{"formula": "tetragonal Sr₂RuTaO₆ (strontium ruthenium tantalum oxide)", "sg": "P4/mmm", "xc": "r2SCAN", "mean atomic volume [Å³/atom]": 13}
{"formula": "rhombohedral AgCu₃O₂ (silver copper oxide)", "sg": "R3̄m", "case": "external pressure of 16 GPa", "xc": "PBEsol", "mean atomic volume [Å³/atom]": 12}
{"formula": "half-Heusler ScPdSb", "sg": "F-43m", "xc": "PBE", "mean atomic volume [Å³/atom]": 22}
{"formula": "trigonal Ag₂AuAl intermetallic", "sg": "P3m1", "case": "external pressure of 2.5 GPa", "xc": "r2SCAN", "mean atomic volume [Å³/atom]": 17}
{"formula": "orthorhombic zirconium germanate (ZrGeO₄)", "sg": "Cmmm", "xc": "PET-OMAD-S (machine-learned potential)", "mean atomic volume [Å³/atom]": 11, "measured": "ZrGeO4 (I41/a): volume 10.41 Å³/atom (diffraction)"}
{"formula": "trigonal Ge₅C₃", "sg": "P3m1", "xc": "PET-OMat-S (machine-learned potential)", "mean atomic volume [Å³/atom]": 15}
{"formula": "Rb2AgSbCl6", "sg": "Fm-3m", "case": "-1.2% biaxial strain in the (111) plane", "xc": "PET-MAD-S 1.6 (machine-learned potential)", "mean atomic volume [Å³/atom]": 30}
{"formula": "HfZr2TiSi4", "sg": "Pm", "xc": "PET-OMat-S (machine-learned potential)", "mean atomic volume [Å³/atom]": 17}
{"formula": "trigonal TiAsCl", "sg": "P3m1", "case": "under biaxial strain of +1% in the (0001) plane", "xc": "optB88-vdW", "mean atomic volume [Å³/atom]": 22}
{"formula": "monoclinic arsenic tritelluride", "xc": "PBEsol+D3", "mean atomic volume [Å³/atom]": 26, "measured": "volume 28.47 Å³/atom (diffraction)"}
{"formula": "Pb2BiTaO6", "sg": "Pmm2", "xc": "r2SCAN+rVV10", "mean atomic volume [Å³/atom]": 16}
{"formula": "PdNi2GeSi2", "sg": "P4mm", "case": "at 4 GPa", "xc": "MACE-MPA-0 (machine-learned potential)", "mean atomic volume [Å³/atom]": 13}
{"formula": "tetragonal Fe₃Co₂Ni intermetallic", "sg": "P4/mmm", "case": "under biaxial strain of -1% in the (100) plane", "xc": "EAM (force field)", "mean atomic volume [Å³/atom]": 11}
{"formula": "GaIn3As4", "sg": "R3m", "xc": "LDA", "mean atomic volume [Å³/atom]": 27}
{"formula": "h-BN-type magnesium oxide", "case": "external pressure of 12 GPa", "xc": "LDA", "mean atomic volume [Å³/atom]": 10, "measured": "MgO (Fm-3m) at ambient pressure: volume 9.44 Å³/atom (diffraction)"}
{"formula": "hexagonal LiCaSn intermetallic", "sg": "P6̄m2", "xc": "AM05", "mean atomic volume [Å³/atom]": 25}